First-principles data

Q: What does DFT (PBE) give for monoclinic VBiTe₄ in No. 10?
A: The net magnetic moment μ is 0.2 μB per atom.

Task: estimate the DFT (PBEsol) result for Co2Pd4Ge2Si in Pm.
Answer: net magnetic moment μ 0.2 μB per atom

Task: estimate the DFT (r2SCAN) result for CaNi2SiO6 in Cc.
Answer: net magnetic moment μ 0.0 μB per atom

Q: What does DFT (PBE) give for LaScRu2O6 in R3?
A: The net magnetic moment μ is 0.2 μB per atom.

Q: What does DFT (PBEsol) give for Li2MnO2F in Cc (+2% biaxial strain in the (001) plane)?
A: The net magnetic moment μ is 0.7 μB per atom.

Q: What does BLYP give for C14 Mn₂Ti (remark: doubtful)?
A: The net magnetic moment μ is 0.0 μB per atom.

Q: What does DFT (r2SCAN) give for orthorhombic InMn₃Ti₃P in No. 38 (at the lattice parameters of Ti₃Mn₃InAs) (remark: doubtful)?
A: The net magnetic moment μ is 0.7 μB per atom.

Task: estimate the HSEsol result for tetragonal Cr₂YRbO₆ in No. 123.
Answer: net magnetic moment μ 0.4 μB per atom

Task: estimate the DFT (PBE) result for orthorhombic MnAs in No. 62.
Answer: net magnetic moment μ 0.8 μB per atom
Experiment gives MnAs (NiAs type, P63/mmc) a saturation moment per atom of 1.7 μB.

Q: What does vdW-DF2 give for monoclinic Mn₂Rh₂SbIn₃ in No. 6 (at the lattice parameters of Mn₂Rh₂SbBi₃)?
A: The net magnetic moment μ is 0.0 μB per atom.

Q: What does PBE+U give for tetragonal V₂Tl₂FeO₈ in No. 100?
A: The net magnetic moment μ is 0.3 μB per atom.

Task: estimate the DFT (PBE) result for monoclinic Al₂RhMnLa₂ in No. 11.
Answer: net magnetic moment μ 0.0 μB per atom

Task: estimate the PBE+D3(BJ) result for trigonal VSeTe in No. 156 (at the lattice parameters of MoSeTe).
Answer: net magnetic moment μ 0.3 μB per atom

Q: What does DFT (r2SCAN) give for monoclinic Mn₃PdO₇ in No. 11?
A: The net magnetic moment μ is 0.9 μB per atom.

Q: What does PBE+U give for La4AgMnO8 in Cmmm?
A: The net magnetic moment μ is 0.0 μB per atom.

Task: estimate the LDA (VWN) result for tetragonal MoCrN₂ in No. 123.
Answer: net magnetic moment μ 0.5 μB per atom

Task: estimate the LAK result for trigonal Zn₅CoO₆ in No. 156.
Answer: net magnetic moment μ 0.3 μB per atom

Task: estimate the DFT (PBEsol) result for CoNiO2 in C2/m.
Answer: net magnetic moment μ 0.0 μB per atom

Task: estimate the LAK result for cubic Cu₈Ni₃Co in No. 221.
Answer: net magnetic moment μ 0.2 μB per atom

Task: estimate the DFT (PBE) result for cubic CuO₂ in No. 227 (biaxially strained by +1% in the (001) plane).
Answer: net magnetic moment μ 0.3 μB per atom

Q: What does DFT (PBEsol) give for tetragonal FeRb₃F₆ in No. 139?
A: The net magnetic moment μ is 0.5 μB per atom.

Q: What does LDA+U give for rhombohedral FeLiPO₄ in No. 148 (remark: not the ground state)?
A: The net magnetic moment μ is 0.0 μB per atom.
When FeLiPO4 (orthorhombic olivine, Pnma) is measured, the saturation moment per atom is 0.6286 μB (single crystal, in a saturating field, 5 K, pulsed-field magnetization).

Q: What does DFT (r2SCAN) give for CaPbCrNbO6 in F-43m?
A: The net magnetic moment μ is 0.3 μB per atom.

Q: What does PBE+D3(BJ) give for VWMo2S8 in P3m1?
A: The net magnetic moment μ is 0.1 μB per atom.